According to r²SCAN0, monoclinic PrHfF$_{7}$ (P2$_{1}$) (remark: without LO-TO splitting) has an ω$_{max}$(Γ) of 651 cm^-1.
According to r²SCANh, monoclinic lithium zinc germanate (Li$_{2}$ZnGeO$_{4}$) (Pc) (remark: without LO-TO splitting) has an ω$_{max}$(Γ) of 768 cm^-1.
At the HSEsol level, orthorhombic Ag$_{2}$S$_{3}$ (Fdd2) (remark: without LO-TO splitting) shows an ω$_{max}$(Γ) of 489 cm^-1.
According to r²SCANh, hexagonal BaIn$_{2}$O$_{4}$ (P6$_{3}$) (remark: without LO-TO splitting) has an ω$_{max}$(Γ) of 732 cm^-1.
According to r2SCAN meta-GGA, Gd3ScO6 (Cmc21) (remark: without LO-TO splitting) has an ω$_{max}$(Γ) of 643 cm^-1.
At the HSE06 hybrid DFT level, tetragonal TiSnO$_{4}$ (P-42$_{1}$m) (remark: without LO-TO splitting) shows an ω$_{max}$(Γ) of 800 cm^-1.
According to r2SCAN meta-GGA, cubic CuSc$_{5}$S$_{8}$ (F-43m) (remark: without LO-TO splitting) has an ω$_{max}$(Γ) of 380 cm^-1.
According to r²SCAN+U, monoclinic LiNi$_{2}$H$_{3}$P$_{4}$O$_{14}$ (Cc) (remark: without LO-TO splitting) has an ω$_{max}$(Γ) of 3085 cm^-1.
According to r²SCANh, tetragonal BST50 (BaSrTi$_{2}$O$_{6}$) (P4mm) (remark: without LO-TO splitting) has an ω$_{max}$(Γ) of 798 cm^-1.
At the HSE06 hybrid DFT level, tetragonal strontium orthogermanate (Sr$_{2}$GeO$_{4}$) (I4/mmm) (remark: without LO-TO splitting) shows an ω$_{max}$(Γ) of 616 cm^-1.
At the r²SCANh level, cubic antimony(III) oxide (Sb$_{2}$O$_{3}$) (Fd-3m) (remark: without LO-TO splitting) shows an ω$_{max}$(Γ) of 748 cm^-1. Experimentally, Sb2O3 (Pccn) has a highest zone-centre phonon of 683.3 cm⁻¹ (powder, Raman).
According to r²SCANh, monoclinic BaPd$_{2}$S$_{4}$ (P2$_{1}$/m) (remark: without LO-TO splitting) has an ω$_{max}$(Γ) of 489 cm^-1.